When TiNbMo2 in Fm-3m is calculated with r²SCAN, the bulk modulus B_0 is 200 GPa. When monoclinic Ag4CrFe3O8 (silver chromium iron oxide) in C2/m is calculated with r²SCAN, the magnetic moment per atom is 0.12 μB/atom. When monoclinic Co6Pd intermetallic in C2/m (biaxial ε_∥ = -1.2%, (001) plane) is calculated with PET-OMat-S (machine-learned potential), the energy difference ΔE with respect to the unstrained lattice is 2.782 meV/atom and the half-trace of the in-plane stress tensor (compression negative) is -3.278 GPa. When a two-dimensional (2D) nanosheet of W2S3Se is calculated with PBE0@PBE, the computed band gap E_g is 2.93 eV. When trigonal MgCdHgSe3 (magnesium cadmium mercury selenide) in P3m1 is calculated with GW (G₀W₀@PBE), the computed band gap E_g is 0.76 eV. When tetragonal BaSrTiSnO6 in I-4 is calculated with GGA-PBE, the electron effective mass m* is 0.52 mₑ. When monoclinic Ga3PAs2 in Cc ((010) biaxial strain, ε_∥ = +2.25%, ε_⊥ = 0) is calculated with GGA-PBEsol, the computed smallest direct gap is 0.444 eV. We ran GGA-PBE on tetragonal La2ScAlO6 (lanthanum scandium aluminum oxide) in P4/mmm (under an applied pressure of 8 GPa) and found that its volume is 11.7 Å3/atom. We ran AM05 on scrutinyite-type SnO2 and found that its volume is 12.0 Å3/atom. Experimentally, SnO2 (P42/mnm) has a volume of 11.91 Å³/atom (diffraction). We ran LDA on tetragonal SnGeO2 in P4/nmm (biaxial ε_∥ = +4.5%, (001) plane) and found that its volume is 15.6 Å3/atom. We ran rigid-ion Morse (force field) on orthorhombic Ba3SnTi2O9 (barium tin titanium oxide) in Amm2 (remark: doubtful; without LO-TO splitting) and found that its highest Γ-point phonon frequency is 705 1/cm. When trigonal Te is calculated with LDA, the volume is 31.4 Å3/atom. Measurements on it find a volume of 33.77 Å³/atom (diffraction).